Simulation summary

* monoclinic HfZrTiNi₄As₂P₂ (space group Pm): r2SCAN meta-GGA volume 15 Å³ per atom
* K3NbO2S2 (space group Fmm2): DFT (PBEsol) volume 27 Å³ per atom
* Ba3Sc2Bi4 (space group C2/m): HSE06 hybrid DFT volume 40 Å³ per atom
* CdHg3Sn2Si2P8 (space group C2): SG4 volume 23 Å³ per atom
* monoclinic Cs₂SeTeS (space group Cc): r2SCAN meta-GGA volume 41 Å³ per atom
* K3OBr (space group P4/mbm): r2SCAN+D3(BJ)-ATM volume 27 Å³ per atom
* orthorhombic Li₃Si (space group Immm): r2SCAN meta-GGA volume 14 Å³ per atom
* orthorhombic GaIn₃AlN₅ (space group Imm2): r2SCAN+D3(BJ)+SOC volume 13 Å³ per atom
* tetragonal Nb₂Co₂Cu (space group P4/mbm): HSE06 hybrid DFT volume 14 Å³ per atom
* orthorhombic Ir₄SnPb₃ (space group Imm2): r2SCAN meta-GGA volume 21 Å³ per atom
* monoclinic CaMgMo₂O₈ (space group P2): r2SCAN meta-GGA volume 12 Å³ per atom
* cubic HfSi (space group Fm3̄m): r2SCAN-L volume 19 Å³ per atom; vs experiment: HfSi (Pnma): volume = 16.97 Å³/atom (diffraction)
* tetragonal Nb₄NiPt (space group P4mm): DFT (PBEsol) volume 16 Å³ per atom
* cubic Ti₄Cu₉Ag₃ (space group Pm3̄m): MACE-MPA-0 (machine-learned potential) volume 14 Å³ per atom
* Nb4Co2Ag (space group Cmmm): HSE06 hybrid DFT volume 15 Å³ per atom
* monoclinic Hf₂SSe₃ (space group P2₁/m): r2SCAN+D3(BJ) volume 25 Å³ per atom